Calculated properties

trigonal Hg<sub>3</sub>In<sub>2</sub>GaTe<sub>3</sub>I<sub>3</sub> in No. 157
functional: rVV10
directionally averaged hole effective mass (harmonic mean): 0.274 m_e
G<sub>VRH</sub>: 10.65 GPa
E<sub>Hill</sub>: 27.68 GPa
highest Γ-point phonon frequency of the simulation cell: 212.4 cm^-1
energy of mixing ΔE<sub>mix</sub> (reference states: HgGaTeI and HgInTeI, both in space group P3m1): 0.605 meV/atom
Voigt-Reuss-Hill Poisson ratio ν<sub>VRH</sub>: 0.300

cubic RuCd<sub>6</sub> in No. 225
functional: r2SCAN+SOC
DOS near E<sub>F</sub> (about ±0.4 eV): 0.410 states/eV per atom

Mn2Fe4Ni in R-3m
functional: MEAM (force field)
volume per atom: 12 Å³ per atom

1T-niobium ditelluride, Pb<sub>Nb</sub> defect, with 11.1% lead
functional: MS-B86bl
remark: doubtful: the cells may differ in a second way, such as a distortion that only some of them made, so their differences needn't come from the stated change
DOS near E<sub>F</sub> (about ±0.4 eV): 0.486 states/eV per atom

YMnC2 in P63/mmc, neutral C vacancy, 32-atom cell
functional: DFT-PBEsol
remark: doubtful: the cell isn't fully relaxed
DOS near E<sub>F</sub> (about ±0.4 eV): 0.568 states/eV per atom
spin polarization ratio near the Fermi energy: 9.77 %
net μ<sub>spin</sub> per cell: 12.92 μB
max. atomic spin moment m<sub>s</sub>: 2.055 μB

Ti6CuGa2 in P-62m, (10-10) surface, 12.6 Å film
functional: DFT (r2SCAN)
DOS near E<sub>F</sub> (about ±0.2 eV): 1.206 states/eV per atom

rhombohedral Sr<sub>3</sub>CoPtO<sub>6</sub> in No. 167, Al<sub>Pt</sub> defect, substitution level 1/4
functional: hybrid DFT (HSE06)
remark: doubtful
calculated widest band gap in the vicinity of the Fermi level: 1.635 eV

tetragonal Mg<sub>2</sub>LaPd<sub>2</sub> in No. 139
functional: optB88-vdW
remark: doubtful: it includes the strain energy of another functional's geometry
heat of formation: -0.7 eV atom⁻¹

monoclinic NbMoS<sub>3</sub>Se in No. 8, 2D form, 1-layer
functional: TM
ionization energy: 5.8 eV

trigonal MgCdS<sub>2</sub> in No. 156, Mn<sub>Cd</sub> defect (site 2 of 3), substitution level 1/9
functional: DFT (r2SCAN)
calculated widest band gap in the vicinity of the Fermi level: 1.940 eV
calculated HOMO-LUMO gap: 1.940 eV

trigonal MgRhGa in No. 157, V<sub>Rh</sub>[0] defect (next to 6 Ga and 3 Mg), 27-atom cell, chemical potentials of the pure elements
functional: DFT-PBEsol
energy of formation: 1.4 eV

ZrAuGa, thin (11-20)-oriented layer, thickness: approx. 9 Å
functional: DFT (LDA)
DOS near E<sub>F</sub> (about ±0.2 eV): 0.926 states/eV per atom

monoclinic Sn<sub>2</sub>PtSe<sub>6</sub> in No. 12
functional: HISS+SOC
calculated band-gap energy: 1.2 eV

tetragonal Th<sub>3</sub>ZrN<sub>4</sub>I<sub>4</sub> in No. 107
functional: rev-vdW-DF2
density ρ: 7.446 g/cc
mean nearest-neighbour distance: 2.631 Å
lattice parameter a: 5.704 Å
lattice parameter c: 18.52 Å
average nearest-neighbor distance around Th (CN = 4): 2.342 Å
average nearest-neighbor distance around Zr (CN = 4): 2.158 Å

monoclinic CaZrGe<sub>2</sub>O<sub>7</sub> in No. 5
functional: DFT (r2SCAN)
volume per atom: 13 Å³ per atom

In7N2PAs4 in Imm2, neutral P-on-In antisite (site 1 of 7), 28-atom cell, from the pure elements
functional: PET-OMat-S (machine-learned potential)
energy of formation: 0.3 eV

rhombohedral InAl<sub>2</sub>BAs<sub>4</sub>(11-20) surface in No. 160, 5.9 Å thick layer
functional: hybrid DFT (HSE06)
ionization energy: 5.0 eV

Co2CuAl2 in I4/mmm, (110) surface, 4.0 Å film
functional: DFT (r2SCAN)
remark: doubtful
E<sub>vac</sub> − E<sub>F</sub>: 4.5 eV

tetragonal CaNi<sub>4</sub>Ge<sub>6</sub>(0 0 1) surface in No. 121, 4.4 Å thick layer
functional: hybrid DFT (HSE06)
remark: doubtful: it includes the strain energy of another functional's geometry
surface energy σ: 1.1 J m⁻²

triclinic copper titanate in No. 2
functional: DFT-PBEsol
max. atomic spin moment m<sub>s</sub>: 0.524 μB

hexagonal Hf<sub>2</sub>Cr<sub>3</sub>Ir in No. 194
functional: DFT-PBEsol
heat of formation: -0.4 eV atom⁻¹

In5Al3Sb8 in Pm, neutral In vacancy (site 4 of 5), 32-atom cell, from the pure elements
functional: DFT (r2SCAN)
remark: doubtful
energy of formation: 2.7 eV

Mg<sub>3</sub>AuAg<sub>2</sub>, thin (101)-oriented layer, t<sub>film</sub> ≈ 9 Å, surface ∥ parent {310}_cubic
functional: DFT-PBEsol
E<sub>vac</sub> − E<sub>F</sub>: 3.7 eV

monoclinic InSe<sub>2</sub> in No. 12, 2D form, 1-layer
functional: r2SCAN+D3(BJ)
cleaving energy: 0.3 J m⁻²

trigonal Y<sub>2</sub>ZrZn<sub>3</sub>(10-10) surface in No. 164, 4.2 Å thick layer
functional: HISS
remark: doubtful: it includes the strain energy of another functional's geometry
surface energy σ: 1.4 J m⁻²

trigonal TaVN in No. 156, N<sub>i</sub>[0] defect, 27-atom supercell
functional: OFR2
DOS near E<sub>F</sub> (about ±0.4 eV): 0.576 states/eV per atom

triclinic Cs<sub>2</sub>SnHg<sub>2</sub>Te<sub>4</sub> in No. 2
functional: TASK
calculated widest band gap in the vicinity of the Fermi level: 0.445 eV
calculated HOMO-LUMO gap: 0.445 eV

ilmenite-type MgGeO3 in R-3
functional: sX-LDA
calculated widest band gap in the vicinity of the Fermi level: 5.735 eV
calculated HOMO-LUMO gap: 5.735 eV
experiment: MgGeO3 (Pbca): optical gap 5.68 eV (polycrystal, 295 K, diffuse reflectance)

In3Al5P6As2 in Pm, Hg substituting for In (site 2 of 3), 1 in 6
functional: RS-DDH
calculated widest band gap in the vicinity of the Fermi level: 1.440 eV
calculated HOMO-LUMO gap: 0.000 eV

hexagonal ZrAgAl in No. 194, Hg<sub>Al</sub> defect, substitution level 1/12
functional: DFT (LDA)
DOS near E<sub>F</sub> (about ±0.4 eV): 0.728 states/eV per atom

tetragonal LaInO(1 0 0) surface in No. 129, 6.1 Å thick layer
functional: GAM
remark: doubtful
DOS near E<sub>F</sub> (about ±0.2 eV): 0.640 states/eV per atom

tetragonal cobalt distannide in No. 140
functional: DFT-PBEsol
DOS near E<sub>F</sub> (about ±0.4 eV): 0.563 states/eV per atom